Simulation summary

At the PBEsol level, rhombohedral calcium platinum selenide Ca$_{2}$PtSe (space group No. 166) (remark: doubtful) shows a static dielectric constant of 17.7.
According to r2SCAN, cubic lithium niobium sulfide Li$_{3}$NbS$_{4}$ (space group No. 215) has a density of 1.801 g/cm³, a mean distance to the nearest neighbour of 2.369 Å, a lattice constant a of 6.065 Å and a mean distance from the Li site to its 4 nearest neighbours of 2.530 Å. When Li3NbS4 (rock salt) is measured, the density is 2.92 g/cm³ (powder, mechanochemically prepared, may contain amorphous phase, gas pycnometry).
At the N12-SX level, PbHfO3 (space group R3m) (-1.5% biaxial strain in the (0001) plane) shows a computed smallest direct gap of 4.324 eV. When unstrained PbHfO3 (perovskite, Pbam) is measured, the band gap is 3.4 eV (optical measurement).
At the HSE06 level, tetragonal Lu-Au compound LuAu$_{4}$ (space group No. 139) shows a density of states within about 0.2 eV of the Fermi level of 0.360 states/eV per atom.